1. RbLiGeF6 (P312): PET-MAD-S 1.6 (machine-learned potential) atomic volume 15.4 Å3/atom
2. C4H9NS3 (P212121): MACE-MPA-0+D3(BJ) (machine-learned potential) (remark: doubtful: it relaxed to a cell whose proportions differ from the given one's by over 8%) atomic volume 11.7 Å3/atom
3. Ba2YAuO6 (Fm-3m): PET-OMAD-S (machine-learned potential) atomic volume 14.5 Å3/atom
4. V-Rh compound VRh (Cmmm): r2SCAN meta-GGA atomic volume 13.4 Å3/atom; vs experimental value: VRh (P4/mmm): volume = 13.58 Å³/atom (diffraction)
5. Pt$_{4}$GeTe$_{5}$ (R-3m), +2.4% equibiaxial strain in (11-20): r2SCAN meta-GGA atomic volume 22.6 Å3/atom
6. Al4ZrGeS10 (Amm2, orthorhombic): DFT (PBEsol) atomic volume 20.5 Å3/atom
7. Sc3Pd2Zn3Ga (P-6): r2SCAN+SOC atomic volume 17.2 Å3/atom
8. magnesium lead tin telluride MgPbSnTe$_{3}$ (P3m1): rSCAN atomic volume 31.3 Å3/atom
9. strontium tin oxide Sr$_{2}$SnO$_{4}$ (Fddd): MACE-MPA-0 (machine-learned potential) atomic volume 18.1 Å3/atom
10. Ti-Ni-Zn compound Ti$_{2}$Ni$_{2}$Zn$_{3}$ (C2/m): DFT (PBEsol) atomic volume 13.5 Å3/atom
11. zinc cadmium oxide Zn$_{2}$CdO$_{3}$ (Cmc2$_{1}$): DFT (PBEsol) atomic volume 13.1 Å3/atom
12. ordered Ni$_{5}$Al$_{0.5}$Ga$_{0.5}$As (I4/mmm): r2SCAN meta-GGA atomic volume 11.9 Å3/atom
13. Sr-Pd-Al compound Sr$_{2}$Pd$_{2}$Al (Fdd2), +2% equibiaxial strain in (001): DFT (PBEsol) atomic volume 24.5 Å3/atom; vs experimental value: unstrained Sr2Pd2Al (Fdd2): volume = 24.52 Å³/atom (293 K, diffraction)
14. Cr-Pd-Au compound CrPd$_{4}$Au$_{3}$ (I4/mmm): DFT (PBEsol) atomic volume 15.3 Å3/atom
15. hafnium sulfide HfS$_{3}$ (P2$_{1}$/m), uniaxial strain ε = +1% along [010]: HSE06+D3 atomic volume 20.7 Å3/atom
16. zirconium selenide ZrSe$_{3}$ (Cmcm), -1% equibiaxial strain in (010): GFN1-xTB (tight binding) (remark: doubtful: it relaxed to a cell whose proportions differ from the given one's by over 8%) atomic volume 21.4 Å3/atom; vs experimental value: unstrained ZrSe3 (P21/m): volume = 23.89 Å³/atom (diffraction)
17. A15 Nb$_{3}$Ge (Pm-3n): r2SCAN meta-GGA atomic volume 17.0 Å3/atom; vs experimental value: volume = 17.25 Å³/atom (diffraction)
18. ordered In$_{0.8}$Al$_{0.2}$P$_{0.2}$Sb$_{0.8}$ (R3m): r2SCAN meta-GGA atomic volume 32.0 Å3/atom
19. hafnium aluminum niobium nitride Hf$_{2}$Al$_{2}$NbN$_{5}$ (R-3m): HSE06 hybrid DFT atomic volume 10.2 Å3/atom
20. Cu$_{2}$ZnSiTe$_{4}$ (Ama2): PET-MAD-S 1.6 (machine-learned potential) atomic volume 26.7 Å3/atom
21. TiNb15 (Pm-3m), +1.6% biaxial strain in the (110) plane: HISS atomic volume 17.8 Å3/atom
22. Pd7Pb (Fm-3m), at 2 GPa: HSE06 hybrid DFT atomic volume 15.6 Å3/atom
23. Ti3Ni4 (R-3), at 6 GPa: MEAM (force field) atomic volume 12.6 Å3/atom; vs experimental value: Ti3Ni4 (R-3) at ambient pressure: volume = 13.23 Å³/atom (diffraction)
24. Sc$_{4}$PbAsTe$_{2}$ (P2/m): r2SCAN meta-GGA atomic volume 24.6 Å3/atom
25. Li2TlAsS4 (I-42m), +1.5% biaxial strain in the (100) plane: DFT-LDA atomic volume 21.0 Å3/atom
26. Ni-Cu compound NiCu$_{5}$ (Cmmm), at 2.5 GPa: HSE06 hybrid DFT atomic volume 11.5 Å3/atom
27. Fe-Co-Pd compound FeCo$_{4}$Pd (P6/mmm): r2SCAN meta-GGA atomic volume 11.9 Å3/atom
28. SbB$_{2}$NAs$_{2}$ (Imm2): r2SCAN+D3(BJ) atomic volume 15.1 Å3/atom
29. Fe-Rh-Mn-Ni compound Fe$_{2}$RhMn$_{3}$Ni$_{2}$ (R3m): r2SCAN meta-GGA (remark: doubtful) atomic volume 13.0 Å3/atom
30. C24Cl16N2 (P21/c): r2SCAN+D3(BJ) atomic volume 17.6 Å3/atom
31. V-In compound V$_{3}$In (P4/mmm): rev-vdW-DF2 atomic volume 15.1 Å3/atom
32. Cd2WNbN4 (P-6m2, hexagonal): PET-OMat-S (machine-learned potential) atomic volume 11.9 Å3/atom